Simulation summary

We ran PET-OMAD-S (machine-learned potential) on LiLuRuH6 in F-43m and found that its cell volume per atom is 8 A^3/atom.
We ran PBE0 on VInF$_3$ in Pm$\bar{3}$m, cubic (-1% biaxial strain in the (111) plane) and found that its cell volume per atom is 15 A^3/atom.
We ran LDA on La$_2$AgCu in Amm2, orthorhombic and found that its cell volume per atom is 25 A^3/atom.
When MgZn$_2$S$_3$ in Immm, orthorhombic is calculated with GGA-PBEsol, the cell volume per atom is 16 A^3/atom.
We ran vdW-DF-cx on InSbCl$_6$ in P312, trigonal and found that its cell volume per atom is 29 A^3/atom.
We ran r²SCAN+D3(BJ)-ATM on ordered Si$_{0.5}$Ge$_{1.5}$N$_2$O in P1, triclinic and found that its cell volume per atom is 13 A^3/atom.
When Li$_4$IrCu in I422, tetragonal is calculated with rev-vdW-DF2, the cell volume per atom is 16 A^3/atom.
When In2GaP2Sb in P1 is calculated with r²SCAN, the cell volume per atom is 27 A^3/atom.
We ran GGA-PBEsol on CaPd$_2$P$_4$ in I4/mmm, tetragonal and found that its cell volume per atom is 19 A^3/atom.
When rock-salt PbSe in Fm-3m is calculated with GGA-PBEsol, the cell volume per atom is 28 A^3/atom. Experiment gives it a volume of 28.45 Å³/atom (120 K, diffraction).
When CoPtB2 in Amm2 is calculated with HSE06, the cell volume per atom is 9 A^3/atom.
When Ti$_2$Rh in I4/mmm, tetragonal (-2.4% biaxial strain in the (001) plane) is calculated with HSE06, the cell volume per atom is 15 A^3/atom.
When LuAl in Pm$\bar{3}$m, cubic (-1.6% uniaxial strain along [001]) is calculated with GGA-PBEsol, the cell volume per atom is 21 A^3/atom.
We ran MEAM (force field) on vanadium in Im$\bar{3}$m, cubic (started as bcc) and found that its cell volume per atom is 14 A^3/atom. Experimentally, it has a volume of 13.85 Å³/atom (300 K, diffraction).
We ran r²SCAN on kesterite CZTSe (+1% biaxial strain in the (001) plane) and found that its cell volume per atom is 23 A^3/atom. As measured, unstrained Cu2ZnSnSe4 (I-42m) has a volume of 22.93 Å³/atom (diffraction).
We ran vdW-DF3-opt2 on ordered PbSnS$_{1.5}$Te$_{0.5}$ in Amm2, orthorhombic and found that its cell volume per atom is 27 A^3/atom.
When Ga$_2$Si$_2$O$_7$ in Fd$\bar{3}$m, cubic is calculated with MACE-MPA-0 (machine-learned potential), the cell volume per atom is 9 A^3/atom.
When Al$_2$SiS in I$\bar{4}$2d, tetragonal (-2% uniaxial strain along [100]) is calculated with r²SCAN, the cell volume per atom is 21 A^3/atom.
We ran optB88-vdW on BaPd$_2$Ge in R$\bar{3}$m, rhombohedral and found that its cell volume per atom is 24 A^3/atom.
We ran SOGGA on Ga4InAlP4Sb2 in P1, no. 1 and found that its cell volume per atom is 23 A^3/atom.
When PdAu$_2$Zn$_2$ in R$\bar{3}$m, rhombohedral (at 6 GPa) is calculated with SevenNet-0 (machine-learned potential), the cell volume per atom is 15 A^3/atom.
We ran GGA-PBEsol on YZr$_2$N$_3$ in P$\bar{3}$m1, trigonal and found that its cell volume per atom is 12 A^3/atom.
We ran PET-OMat-S (machine-learned potential) on indium antimonide and found that its cell volume per atom is 36 A^3/atom. Experimentally, it has a volume of 33.98 Å³/atom (diffraction).
We ran r²SCAN+D3(BJ) on Cd4Br5Cl3 in Pm and found that its cell volume per atom is 28 A^3/atom.